RuCuBi2O6 (R3) (at 6 GPa) was studied in DFT (PBEsol) (remark: not the ground state), where its lattice constant a equals 5.590 Å, its lattice constant c equals 12.99 Å, its density equals 9.616 g/cm³, its mean distance to the nearest neighbour equals 2.048 Å, its shortest distance from Ru to its first shell of neighbours equals 1.957 Å and its longest distance from Ru to its first shell of neighbours equals 1.983 Å.

rhombohedral Sn2Pb3S4Se (R3m) (-0.8% biaxial strain in the (0001) plane) was studied in r2SCAN meta-GGA, where its lattice constant a equals 4.169 Å, its density equals 6.782 g/cm³, its mean distance to the nearest neighbour equals 2.945 Å, its shortest distance from S to its first shell of neighbours equals 2.908 Å, its longest distance from S to its first shell of neighbours equals 2.983 Å and its strain normal to the (0001) plane equals 0.955 %.

Within HSE06+D3, trigonal HgB2C8N8 (P-3m1) is found to have a lattice constant a of 7.833 Å, a lattice constant c of 5.958 Å, a density of 2.257 g/cm³, a mean distance to the nearest neighbour of 1.259 Å, a shortest distance from N to its first shell of neighbours of 1.149 Å and a longest distance from N to its first shell of neighbours of 1.153 Å. In experiments on HgB2C8N8 (P-3m1), a = 7.817, c = 6.017 Å.

Within r2SCAN meta-GGA, tetragonal PdRuTi4 (P4/mmm) (-2% biaxial strain in the (001) plane) is found to have a lattice constant a of 3.017 Å, a lattice constant c of 10.04 Å, a density of 7.248 g/cm³, a mean distance to the nearest neighbour of 2.677 Å, a shortest distance from Ru to its first shell of neighbours of 2.631 Å and a longest distance from Ru to its first shell of neighbours of 2.631 Å.

Within r2SCAN meta-GGA, K2InGaH4 (Amm2) is found to have a lattice constant a of 4.753 Å, a lattice constant b of 5.471 Å, a lattice constant c of 12.21 Å, a density of 2.790 g/cm³ and a mean distance to the nearest neighbour of 1.992 Å.

tetragonal HgBeS2 (P-4m2) (-0.75% uniaxial strain along [001]) was studied in r2SCAN meta-GGA, where its lattice constant a equals 3.723 Å, its lattice constant c equals 5.637 Å, its density equals 5.818 g/cm³, its mean distance to the nearest neighbour equals 2.253 Å, its shortest distance from Hg to its first shell of neighbours equals 2.540 Å and its longest distance from Hg to its first shell of neighbours equals 2.540 Å.

Within HSE06 hybrid DFT, SrMoF6 (P312) (+0.8% biaxial strain in the (11-20) plane) is found to have a lattice constant a of 5.485 Å, a lattice constant c of 5.372 Å, a density of 3.568 g/cm³, a mean distance to the nearest neighbour of 2.014 Å, a shortest distance from Sr to its first shell of neighbours of 2.436 Å and a longest distance from Sr to its first shell of neighbours of 2.448 Å.

Within HSE06 hybrid DFT, monoclinic Ga2Fr2As2O (C2/m) is found to have a lattice constant a of 12.36 Å, a lattice constant b of 4.151 Å, a lattice constant c of 8.820 Å, a density of 6.385 g/cm³, a mean distance to the nearest neighbour of 2.478 Å and a β of the conventional cell of 120.3 °.

Within r2SCAN meta-GGA, cubic cupric sulfide (F-43m) is found to have a lattice constant a of 5.165 Å, a density of 4.609 g/cm³ and a mean distance to the nearest neighbour of 2.236 Å. In the lab, CuS (P63/mmc) shows a density of 4.6 g/cm³ (288 to 298 K). In the lab, CuS (zincblende, F-43m) shows a = 5.387 Å (film, electron diffraction).

Within HSE06+D3, BiTeF (P3m1) (-0.8% uniaxial strain along [11-20]) is found to have a lattice constant a of 4.159 Å, a lattice constant c of 5.236 Å, a density of 7.561 g/cm³, a mean distance to the nearest neighbour of 2.678 Å, a shortest distance from F to its first shell of neighbours of 2.526 Å and a longest distance from F to its first shell of neighbours of 2.540 Å.

Within r2SCAN+D3(BJ), monoclinic arsenic(III) selenide (+0.75% biaxial strain in the (010) plane) is found to have a lattice constant a of 4.374 Å, a lattice constant b of 9.963 Å, a lattice constant c of 12.88 Å, a density of 4.850 g/cm³, a mean distance to the nearest neighbour of 2.409 Å and a shortest distance from Se to its first shell of neighbours of 2.392 Å. When As2Se3 (P21/c) is measured, a = 4.3, b = 9.94, c = 12.906 Å (X-ray diffraction, on the paper's own axes). When unstrained As2Se3 (monoclinic, P21/c) is measured, the density is 4.85 g/cm³ (single crystal, 293 K).

tetragonal BiLaO2Te (I4mm) was studied in r2SCAN meta-GGA, where its lattice constant a equals 4.070 Å, its lattice constant c equals 12.87 Å, its density equals 7.904 g/cm³ and its mean distance to the nearest neighbour equals 2.572 Å.

monoclinic TeSe2 (C2/m) (-3% biaxial strain in the (100) plane) was studied in rev-vdW-DF2, where its lattice constant a equals 10.21 Å, its lattice constant b equals 3.843 Å, its lattice constant c equals 4.972 Å, its density equals 5.151 g/cm³, its mean distance to the nearest neighbour equals 2.545 Å and its shortest distance from Se to its first shell of neighbours equals 2.412 Å.

Within HSE06 hybrid DFT, trigonal SnLiRbCl6 (P312) (-0.8% biaxial strain in the (0001) plane) is found to have a lattice constant a of 6.534 Å, a lattice constant c of 7.411 Å, a density of 2.568 g/cm³, a mean distance to the nearest neighbour of 2.558 Å, a shortest distance from Sn to its first shell of neighbours of 2.446 Å and a longest distance from Sn to its first shell of neighbours of 2.446 Å.

CuAgAl2C2O2Cl8 (P1) (-0.75% uniaxial strain along [010]) was studied in r2SCAN+D3(BJ), where its lattice constant a equals 6.898 Å, its lattice constant b equals 6.924 Å, its lattice constant c equals 8.519 Å, its density equals 2.488 g/cm³, its mean distance to the nearest neighbour equals 1.862 Å and its shortest distance from O to its first shell of neighbours equals 1.124 Å.

Within r2SCAN meta-GGA, trigonal SnTi2Sr3O9 (P-3m1) (-3.6% uniaxial strain along [11-20]) is found to have a lattice constant a of 5.586 Å, a lattice constant c of 6.931 Å, a density of 5.642 g/cm³, a mean distance to the nearest neighbour of 2.092 Å, a shortest distance from O to its first shell of neighbours of 1.915 Å and a longest distance from O to its first shell of neighbours of 2.042 Å.

pyrite-type RuS2 (Pa-3) (at 6 GPa) was studied in r2SCAN meta-GGA, where its lattice constant a equals 5.573 Å, its density equals 6.338 g/cm³, its mean distance to the nearest neighbour equals 2.219 Å, its shortest distance from Ru to its first shell of neighbours equals 2.336 Å, its longest distance from Ru to its first shell of neighbours equals 2.336 Å and its change in volume equals -2.993 %. When RuS2 (pyrite, Pa-3) at ambient pressure is measured, a = 5.607 Å and the density is 6.23 g/cm³.

trigonal Al2BPAs2 (P3m1) (+1% biaxial strain in the (0001) plane) was studied in r2SCAN meta-GGA, where its lattice constant a equals 3.796 Å, its lattice constant c equals 9.344 Å, its density equals 3.498 g/cm³, its mean distance to the nearest neighbour equals 2.259 Å, its shortest distance from Al to its first shell of neighbours equals 2.362 Å and its longest distance from Al to its first shell of neighbours equals 2.430 Å.

orthorhombic Ga3CdCa (F222) was studied in r2SCAN meta-GGA, where its lattice constant a equals 6.092 Å, its lattice constant b equals 6.093 Å, its lattice constant c equals 11.24 Å, its density equals 5.757 g/cm³, its mean distance to the nearest neighbour equals 2.704 Å and its mean distance from Cd to its 4 nearest neighbours equals 2.677 Å.

Within DFT (PBEsol), rock-salt BaTe (Fm-3m) is found to have a lattice constant a of 6.949 Å, a density of 5.244 g/cm³, a mean distance to the nearest neighbour of 3.474 Å, a shortest distance from Ba to its first shell of neighbours of 3.474 Å and a longest distance from Ba to its first shell of neighbours of 3.474 Å. Experiment gives it a = 7 Å (cF8) and a density of 5.13 g/cm³ (298 K).

TiSi2C3 (P3m1) (at 15 GPa) was studied in r2SCAN meta-GGA, where its lattice constant a equals 3.077 Å, its lattice constant c equals 7.704 Å, its density equals 3.681 g/cm³, its mean distance to the nearest neighbour equals 1.871 Å, its shortest distance from C to its first shell of neighbours equals 1.841 Å and its longest distance from C to its first shell of neighbours equals 2.032 Å.

rhombohedral ordered MgS0.5Te0.5 (R3m) was studied in r2SCAN meta-GGA, where its lattice constant a equals 4.269 Å, its lattice constant c equals 21.10 Å, its density equals 3.115 g/cm³, its mean distance to the nearest neighbour equals 2.539 Å, its shortest distance from Te to its first shell of neighbours equals 2.717 Å and its longest distance from Te to its first shell of neighbours equals 2.785 Å.

MoBr6 (P-31m) (at 4.5 GPa) was studied in r2SCAN+D3(BJ), where its lattice constant a equals 6.018 Å, its lattice constant c equals 5.532 Å, its density equals 5.506 g/cm³, its mean distance to the nearest neighbour equals 2.439 Å, its shortest distance from Br to its first shell of neighbours equals 2.439 Å and its longest distance from Br to its first shell of neighbours equals 2.439 Å.

Within r2SCAN meta-GGA, orthorhombic Cd2Au2La (Fmmm) is found to have a lattice constant a of 5.972 Å, a lattice constant b of 5.979 Å, a lattice constant c of 13.14 Å, a density of 10.72 g/cm³, a mean distance to the nearest neighbour of 2.893 Å and a mean distance from Cd to its 8 nearest neighbours of 2.920 Å.